DFT results

compound	symmetry	system	method	remark	computed minimum vertical band gap [eV]	measured
LiCa2BiTi4O12	I4/mmm	at p = 4 GPa	LDA	-	1.980	-
hafnium disulfide	-	2D sheet, -1% uniaxial strain along the shortest lattice vector	HSEsol	-	2.831	-
tritellurium dichloride	P21/c	-	PBE+D3(BJ)	-	1.333	band gap = 1.35 eV (single crystal, electrical conductivity vs temperature)
In4TeSeS2	P3m1	+1.5% (0001) biaxial strain, out-of-plane dimension fixed	PBE+D3(BJ)	-	0.241	-
GaAlAs2	P3m1	-	GW (G0W0 from PBEsol)	-	1.479	-
MgCd2HgTe4	Pm	under +1.12% shear between [010] and [100]	HSE06@PBE	-	1.386	-
SiGe	P3m1	at p = 4 GPa	GW (G0W0 from PBE)	-	1.177	-
HZO	P21/c	-	PBE0@PBE	-	6.444	-
HfSnS4	P-3m1	-	HSE06@PBE	-	2.510	-
cubic perovskite CaHfO3	Pm-3m	-	GW (G0W0 from PBE)	-	5.466	-
germanium carbide	P63/mmc	-	GFN1-xTB (tight binding)	doubtful: it relaxed to a cell whose proportions differ from the given one's by over 8%	1.859	-
MgZn3O4	P3m1	-1% isotropic strain within the (0001) plane	optB88-vdW	-	1.177	Mg0.25Zn0.75O (alloy, wurtzite, P63mc): band gap = 3.8 eV (film, 300 K, optical absorption)
cubic strontium titanate	-	-	B3LYP	-	4.036	smallest direct gap = 3.75 eV (cubic perovskite)
InAlN2	P3m1	-	HSE	-	1.729	Al0.5In0.5N (alloy, wurtzite, P63mc): optical gap = 2.56 eV (film, sputtered on sapphire, degenerate n-type 10^20-10^21 cm-3, Burstein-Moss shifted)
Li3AsTe4	I-42m	-	HSE06@PBE	-	1.345	-
potassium tantalate	Pm-3m	-	GW (G0W0 from PBE)	-	4.035	smallest direct gap = 4.15 eV (295 K, spectroscopic ellipsometry)
monoclinic barium bismuthate	C2/m	-	r²SCAN	-	1.220	-
AlPO4	I-4	-1% biaxial strain in the (001) plane	r2SCAN+D4	-	6.547	-
Cu2TlGaS4	I-4	-	PBE0	-	1.561	-
WMo2S4TeSe	-	2D sheet, -3% in-plane biaxial strain	PBE0@PBE	-	2.884	-
GeSc2Te4	-	2D sheet	GGA-PBEsol	-	1.112	-
RbKAs2F12	P-1	at the lattice parameters of CsKAs2F12	HSE06@PBE	-	7.727	-
SnSiO4	P21	ε_[100] = +2.4%, uniaxial	HSE06@PBE	-	4.448	-
YSc3InN5	R3m	-	rVV10	-	1.304	-
GaAlO3	R3c	+1.5% biaxial strain in the (10-10) plane	PBE0@PBE	-	6.232	GaAlO3 (alloy, R-3c): band gap = 6.45 eV (film, XPS energy-loss onset)
HfZr3S8	P-4m2	at p = 1.5 GPa	GGA-PBEsol	-	0.737	-
scandium aluminate	R3c	-	GGA-PBE	-	4.906	-
rock-salt cesium chloride	-	-	GW (G0W0 from PBE)	-	7.431	CsCl (Pm-3m): band gap = 8.3 eV
MgLaLuO4	I4mm	-	GGA-PBEsol	-	2.969	-
diindium pentatelluride	I4/m	ε_[001] = +0.75%, uniaxial	LDA	-	0.817	-
wolframite-type scandium tantalate	-	-4.5% (001) biaxial strain, out-of-plane dimension fixed	HSE	-	5.795	-
Mo2SSe3	Imm2	-	r²SCAN	-	1.208	-